At the HSE level, monoclinic RbLiH$_{2}$Br$_{2}$Cl$_{2}$ (C2, monoclinic) (under uniaxial strain of -1.2% in the [010] direction) shows a lattice constant a of 10.58 Å, a lattice constant b of 8.192 Å, a lattice constant c of 5.939 Å, a density of 2.514 g/cm³, a mean distance to the nearest neighbour of 1.936 Å and a shortest distance from Li to its first shell of neighbours of 2.481 Å.
At the r2SCAN+D3(BJ) level, monoclinic W$_{2}$ReSSe$_{5}$ (Cm, monoclinic) (ε$_{biax}$ = -1.5% in the (001) plane) shows a lattice constant a of 5.593 Å, a lattice constant b of 9.621 Å, a lattice constant c of 6.786 Å, a density of 9.246 g/cm³, a mean distance to the nearest neighbour of 2.456 Å and a shortest distance from Re to its first shell of neighbours of 2.362 Å.
According to r²SCAN, ScCu4As2 (P42/mnm) has a lattice constant a of 7.270 Å, a lattice constant c of 3.850 Å, a density of 7.328 g/cm³ and a mean distance to the nearest neighbour of 2.451 Å.
At the r²SCAN level, Y2Pt10Al3Ga (Amm2) shows a lattice constant a of 5.798 Å, a lattice constant b of 5.796 Å, a lattice constant c of 15.09 Å, a density of 14.93 g/cm³ and a mean distance to the nearest neighbour of 2.658 Å.
At the GGA-PBEsol level, orthorhombic Fe$_{5}$Sn$_{2}$Si (Cmmm, orthorhombic) (remark: not the ground state) shows a lattice constant a of 5.767 Å, a lattice constant b of 12.04 Å, a lattice constant c of 5.770 Å, a density of 9.028 g/cm³, a mean distance to the nearest neighbour of 2.471 Å and a shortest distance from Sn to its first shell of neighbours of 2.632 Å.
At the r²SCAN level, rhombohedral VHfCN (R3m, rhombohedral) (under uniaxial strain of +1.5% in the [1$\bar{1}$00] direction) shows a lattice constant a of 3.129 Å, a lattice constant c of 14.99 Å, a density of 10.11 g/cm³, a mean distance to the nearest neighbour of 2.152 Å, a shortest distance from V to its first shell of neighbours of 2.106 Å and a longest distance from V to its first shell of neighbours of 2.210 Å.
At the HSE level, CdAl4SbAs3Se (Pm) shows a lattice constant a of 7.151 Å, a lattice constant b of 4.127 Å, a lattice constant c of 17.18 Å, a density of 4.270 g/cm³, a mean distance to the nearest neighbour of 2.484 Å and a β of the conventional cell of 97.95 °.
At the r2SCAN+D3(BJ) level, trigonal Hf$_{3}$S$_{2}$Se$_{2}$Te$_{2}$ (P3m1, trigonal) shows a lattice constant a of 3.766 Å, a lattice constant c of 18.96 Å, a density of 7.221 g/cm³ and a mean distance to the nearest neighbour of 2.653 Å.
According to HSE06+D3, Ga3AlTeSe3 (P3m1) (at 3 GPa) has a lattice constant a of 3.771 Å, a lattice constant c of 31.36 Å, a density of 5.164 g/cm³, a mean distance to the nearest neighbour of 2.458 Å, a shortest distance from Al to its first shell of neighbours of 2.438 Å and a longest distance from Al to its first shell of neighbours of 2.577 Å.
According to GGA-PBEsol, monoclinic AgIn$_{8}$Bi$_{2}$ (C2/m, monoclinic) (ε$_{biax}$ = -3.6% in the (100) plane) has a lattice constant a of 17.48 Å, a lattice constant b of 4.897 Å, a lattice constant c of 6.690 Å, a density of 8.455 g/cm³, a mean distance to the nearest neighbour of 3.034 Å and a shortest distance from Bi to its first shell of neighbours of 3.169 Å.
At the r²SCAN level, tetragonal ZrTiZnGa (I$\bar{4}$m2, tetragonal) (ε$_{biax}$ = -3.6% in the (001) plane) shows a lattice constant a of 4.028 Å, a lattice constant c of 8.101 Å, a density of 6.927 g/cm³, a mean distance to the nearest neighbour of 2.848 Å, a shortest distance from Ga to its first shell of neighbours of 2.848 Å and a longest distance from Ga to its first shell of neighbours of 2.856 Å.
According to HSE, Al4SiO8 (C2/m) (-1.2% biaxial strain in the (001) plane) has a lattice constant a of 11.64 Å, a lattice constant b of 2.816 Å, a lattice constant c of 9.043 Å, a density of 3.616 g/cm³, a mean distance to the nearest neighbour of 1.756 Å and a shortest distance from Si to its first shell of neighbours of 1.726 Å. As measured, unstrained Al4SiO8 (2:1 mullite, Pbam) has a density of 3.125 g/cm³ (298 K, X-ray diffraction).
According to HSE06+D3, γ-GaSe (under uniaxial strain of +2.4% in the [1$\bar{1}$00] direction) has a lattice constant a of 3.822 Å, a lattice constant c of 24.30 Å, a density of 4.891 g/cm³, a mean distance to the nearest neighbour of 2.456 Å, a shortest distance from Se to its first shell of neighbours of 2.461 Å and a longest distance from Se to its first shell of neighbours of 2.480 Å. As measured, unstrained GaSe (hexagonal, P63/mmc) has a density of 5.03 g/cm³. As measured, unstrained GaSe (γ (3R), R3m) has a = 3.755, c = 23.91 Å.
At the HSE level, cubic Cd$_{6}$SnO$_{8}$ (Fm$\bar{3}$m, cubic) (under 2 GPa pressure) shows a lattice constant a of 9.353 Å, a density of 7.478 g/cm³, a mean distance to the nearest neighbour of 2.216 Å and a mean distance from the Sn site to its 6 nearest neighbours of 2.076 Å.
According to r²SCAN, Pt3AgAu (Cm) (Cm order) has a lattice constant a of 4.850 Å, a lattice constant b of 8.397 Å, a lattice constant c of 11.91 Å, a density of 18.46 g/cm³, a mean distance to the nearest neighbour of 2.794 Å and a β of the conventional cell of 97.87 °.
According to HSE, Na2AuGaF6 (C2/m) (-0.5% biaxial strain in the (100) plane) has a lattice constant a of 7.060 Å, a lattice constant b of 8.754 Å, a lattice constant c of 5.515 Å, a density of 4.808 g/cm³, a mean distance to the nearest neighbour of 1.989 Å and a shortest distance from Na to its first shell of neighbours of 2.265 Å.
According to r²SCAN, orthorhombic IrCo$_{6}$Ni$_{5}$ (Cmmm, orthorhombic) (under uniaxial strain of +3% in the [001] direction) has a lattice constant a of 3.584 Å, a lattice constant b of 10.03 Å, a lattice constant c of 7.451 Å, a density of 10.40 g/cm³, a mean distance to the nearest neighbour of 2.437 Å and a shortest distance from Ir to its first shell of neighbours of 2.487 Å.
At the r²SCAN level, RhZn2Ga (P21/m) (+0.5% biaxial strain in the (001) plane) shows a lattice constant a of 5.223 Å, a lattice constant b of 4.154 Å, a lattice constant c of 5.291 Å, a density of 8.919 g/cm³, a mean distance to the nearest neighbour of 2.503 Å and a shortest distance from Zn to its first shell of neighbours of 2.430 Å.
According to r²SCAN, monoclinic Hf$_{2}$S$_{3}$ (C2/m, monoclinic) has a lattice constant a of 6.211 Å, a lattice constant b of 10.74 Å, a lattice constant c of 6.278 Å, a density of 7.610 g/cm³, a mean distance to the nearest neighbour of 2.513 Å and a β of the conventional cell of 109.2 °.
At the HSE level, orthorhombic Li$_{2}$MgBr$_{4}$ (Cmmm, orthorhombic) (under uniaxial strain of -0.8% in the [010] direction) shows a lattice constant a of 7.843 Å, a lattice constant b of 10.96 Å, a lattice constant c of 3.867 Å, a density of 3.577 g/cm³, a mean distance to the nearest neighbour of 2.684 Å and a shortest distance from Br to its first shell of neighbours of 2.653 Å. In experiments on Li2MgBr4 (Cmmm), a = 7.779, b = 11.043, c = 3.865 Å (318 K, neutron powder diffraction, on the paper's own axes).
At the HSE level, tetragonal CsRb$_{3}$Pd$_{2}$H$_{8}$ (P$\bar{4}$, tetragonal) shows a lattice constant a of 5.982 Å, a lattice constant c of 8.750 Å, a density of 3.237 g/cm³, a mean distance to the nearest neighbour of 2.041 Å, a shortest distance from Cs to its first shell of neighbours of 3.049 Å and a longest distance from Cs to its first shell of neighbours of 3.189 Å.
According to GGA-PBEsol, monoclinic CdSnSTe (Cm, monoclinic) (under 4.5 GPa pressure) has a lattice constant a of 13.85 Å, a lattice constant b of 8.143 Å, a lattice constant c of 8.042 Å, a density of 6.927 g/cm³, a mean distance to the nearest neighbour of 2.777 Å and a shortest distance from S to its first shell of neighbours of 2.665 Å.
At the r²SCAN level, Cu4ZnHgSn2Se6Te2 (Cm) shows a lattice constant a of 11.68 Å, a lattice constant b of 8.291 Å, a lattice constant c of 8.346 Å, a density of 6.107 g/cm³, a mean distance to the nearest neighbour of 2.478 Å and a β of the conventional cell of 90.33 °.
At the r2SCAN+D3(BJ) level, SrPbCl6 (R-3m) (remark: doubtful) shows a lattice constant a of 11.26 Å.
At the r²SCAN level, benitoite-type BaSi$_{4}$O$_{9}$ shows a lattice constant a of 6.512 Å, a lattice constant c of 9.383 Å, a density of 3.794 g/cm³ and a mean distance to the nearest neighbour of 1.708 Å.
According to r²SCAN, monoclinic MgZnO$_{2}$ (Cm, monoclinic) (ε$_{biax}$ = -1.6% in the (001) plane) has a lattice constant a of 11.56 Å, a lattice constant b of 3.212 Å, a lattice constant c of 7.730 Å, a density of 4.339 g/cm³, a mean distance to the nearest neighbour of 1.956 Å and a shortest distance from Zn to its first shell of neighbours of 1.959 Å.
At the r2SCAN+D3(BJ) level, C18H15BrF3NO (P1) shows a lattice constant a of 4.950 Å, a lattice constant b of 8.166 Å, a lattice constant c of 10.29 Å, a density of 1.660 g/cm³ and a mean distance to the nearest neighbour of 1.160 Å.
According to r2SCAN+D3(BJ), monoclinic C$_{7}$H$_{8}$N$_{4}$Se (P2$_{1}$, monoclinic) (remark: doubtful: two programs disagree under rVV10) has a lattice constant a of 4.330 Å.
According to r²SCAN, orthorhombic Na$_{4}$Si$_{3}$Ge (Pmm2, orthorhombic) (ε$_{biax}$ = -1% in the (010) plane) has a lattice constant a of 3.784 Å, a lattice constant b of 4.716 Å, a lattice constant c of 10.56 Å, a density of 2.193 g/cm³, a mean distance to the nearest neighbour of 2.689 Å and a shortest distance from Na to its first shell of neighbours of 3.035 Å.
At the r²SCAN level, monoclinic V$_{9}$Nb$_{2}$ (C2/m, monoclinic) (under 3 GPa pressure) shows a lattice constant a of 14.28 Å, a lattice constant b of 4.251 Å, a lattice constant c of 5.062 Å, a density of 6.963 g/cm³, a mean distance to the nearest neighbour of 2.575 Å and a shortest distance from Nb to its first shell of neighbours of 2.639 Å.
According to r²SCAN, Sr2Ge3Se8 (C2/m) (at 2 GPa) has a lattice constant a of 14.63 Å, a lattice constant b of 7.483 Å, a lattice constant c of 6.477 Å, a density of 5.041 g/cm³, a mean distance to the nearest neighbour of 2.594 Å and a shortest distance from Ge to its first shell of neighbours of 2.508 Å.
At the r²SCAN level, rhombohedral In$_{2}$Ga$_{3}$P$_{4}$Sb (R3m, rhombohedral) (under uniaxial strain of -1.5% in the [11$\bar{2}$0] direction) shows a lattice constant a of 4.081 Å, a lattice constant c of 50.26 Å, a density of 4.752 g/cm³, a mean distance to the nearest neighbour of 2.432 Å, a shortest distance from In to its first shell of neighbours of 2.515 Å and a longest distance from In to its first shell of neighbours of 2.560 Å.